Y8C2BiAs3 [Amm2], on the lattice of Y8C2BiSb3; r2SCAN meta-GGA; mean distance to the nearest neighbour: 2.657 Å; mean distance from the As site to its 9 nearest neighbours: 3.296 Å
monoclinic SnGe3O8 [C2/m, No. 12]; DFT (PBEsol); calculated band gap: 1.21 eV
hexagonal Ba3As2Sb [P-62m, No. 189], -3.6% biaxial strain in the (10-10) plane; DFT (PBEsol); energy relative to the unstrained cell: 15.23 meV/atom; mean in-plane stress, positive in tension: -1.784 GPa
monoclinic Ca3PdCu [P21/m, No. 11]; PET-OMAD-S (machine-learned potential); lowest optical phonon at the zone centre (negative if imaginary): 59.93 cm⁻¹
orthorhombic TiSiGe [Amm2, No. 38], +1.5% biaxial strain in the (010) plane; HISS; density of states within about 0.2 eV of the Fermi level: 0.155 states/eV per atom; energy relative to the unstrained cell: 5.913 meV/atom; mean in-plane stress, positive in tension: 4.180 GPa
trigonal Cr6Al2O [P-3m1, No. 164]; MACE-MPA-0 (machine-learned potential) (remark: doubtful: it relaxed to a cell whose proportions differ from the given one's by over 8%); bulk modulus: 77 GPa
tetragonal Li3In [I4/mmm, No. 139], on the lattice of Pd3In; HSE06 hybrid DFT; density of states within about 0.2 eV of the Fermi level: 0.313 states/eV per atom; mean Fermi velocity: 9.949 10⁵ m/s; elastic constant C11: 38.44 GPa; elastic constant C12: 45.51 GPa; elastic constant C13: 43.95 GPa; elastic constant C33: 34.89 GPa
tetragonal FeCoAl2 [I4/mmm, No. 139]; DFT-LDA; volume: 11.0 Å³ per atom
trigonal TiSnPtSe6 [P312, No. 149], at 2 GPa; B3LYP (remark: doubtful); calculated smallest direct gap: 1.091 eV
trigonal PbHg2Te3 [P-3m1, No. 164]; DFT (PBEsol); density of states within about 0.2 eV of the Fermi level: 0.358 states/eV per atom; shear modulus (Hill average): 18.54 GPa; Young's modulus (Hill average): 49.84 GPa; elastic constant C11: 76.42 GPa; elastic constant C12: 40.79 GPa; elastic constant C13: 43.50 GPa
Ti2IrRhCo2Al2 [P-4m2]; r2SCAN meta-GGA; magnetic moment: 0.25 μB per atom
monoclinic Mn2Au5 [C2/m, No. 12], no spin; r2SCAN meta-GGA; volume: 16.1 Å³ per atom; vs measured: Mn2Au5 (C2/m): volume 16.67 Å³/atom (diffraction)
tetragonal In3Al2B2N7 [I4mm, No. 107], at 3 GPa; r2SCAN meta-GGA; density of states within about 0.4 eV of the Fermi level: 0.115 states/eV per atom
orthorhombic Ta5Al [Cmmm, No. 65]; MACE-MPA-0 (machine-learned potential); shear modulus (Hill average): 51.14 GPa; Young's modulus (Hill average): 140.5 GPa; Poisson's ratio (Hill average): 0.374; longitudinal speed of sound in a polycrystal: 4.175 km/s; transverse speed of sound in a polycrystal: 1.874 km/s; elastic Debye temperature: 241.4 K
tetragonal K2Mg2SbBi [P4mm, No. 99]; r2SCAN meta-GGA; volume: 32.7 Å³ per atom
trigonal CuAuInSn2 [P3m1, No. 156]; DFT (PBEsol); density of states within about 0.2 eV of the Fermi level: 0.417 states/eV per atom
orthorhombic Au3Ag2Zn [Cmmm, No. 65]; r2SCAN meta-GGA; lattice constant a: 4.134 Å; lattice constant c: 7.826 Å; density: 14.30 g/cm³; mean distance to the nearest neighbour: 2.797 Å
rhombohedral InGaN2 [R3m, No. 160], +3.6% shear strain between [11-20] and [1-100]; HSE06@PBE; calculated smallest direct gap: 1.060 eV; vs measured: In0.5Ga0.5N (alloy, wurtzite, P63mc): band gap 1.75 eV (film, 295 K, optical absorption)
Zr8Ir5RhPd2 [Cm], on the lattice of Zr8Ir5RhCo2; DFT (PBEsol); mean distance to the nearest neighbour: 2.635 Å; mean distance from the Pd site to its 11 nearest neighbours: 2.851 Å
D019 MoCo3, -2% uniaxial strain along [1-100]; r2SCAN meta-GGA; calculated band gap: 0.00 eV
monoclinic BaBiF6 [C2/m, No. 12]; r2SCAN+D4; density of states within about 0.2 eV of the Fermi level: 0.448 states/eV per atom
trigonal TaNbW2Co8 [P3m1, No. 156], -4.5% uniaxial strain along [1-100]; MS1; density of states within about 0.4 eV of the Fermi level: 1.240 states/eV per atom
orthorhombic PbZn2SnS4 [Pmmm, No. 47]; r2SCAN meta-GGA; density: 5.776 g/cm³; mean distance to the nearest neighbour: 2.736 Å; lattice constant a: 3.895 Å; lattice constant b: 5.505 Å; lattice constant c: 7.842 Å; mean distance from the Zn site to its 6 nearest neighbours: 2.760 Å
AgCuIn2Se2Te2 [C2]; PBEsol+D3(BJ) (remark: doubtful: it includes the strain energy of another functional's geometry); formation energy: -0.19 eV per atom
triclinic C6Al2Cl10N2S4 [P-1, No. 2], at 1 GPa; DD-RSH-CAM; calculated smallest direct gap: 2.319 eV
orthorhombic SrMnIrAs2 [F222, No. 22]; DFT (PBEsol); density of states within about 0.4 eV of the Fermi level: 0.538 states/eV per atom; largest spin moment on one atom: 2.447 μB
CoAgCu2 [Pmm2]; SevenNet-0 (machine-learned potential); formation energy: 0.21 eV per atom
Co3Au3Sn2 [P-4m2]; MACE-MPA-0 (machine-learned potential); volume: 16.1 Å³ per atom
monoclinic Sb2AsS2 [C2/m, No. 12]; r2SCAN meta-GGA; calculated band gap: 0.37 eV
triclinic MgCd2Zn2O5 [P1, No. 1], P1 order; r2SCAN meta-GGA; energy relative to the Imm2 order: 4.276 meV/atom
triclinic AlGaP2Te4Se4 [P1, No. 1], +1% uniaxial strain along [100], other dimensions held; TASK (remark: doubtful); hole mass (harmonic mean over directions): 0.802 m_e
hexagonal Hf2RuAl3 [P63/mmc, No. 194]; HSE06 hybrid DFT; calculated band gap: 0.00 eV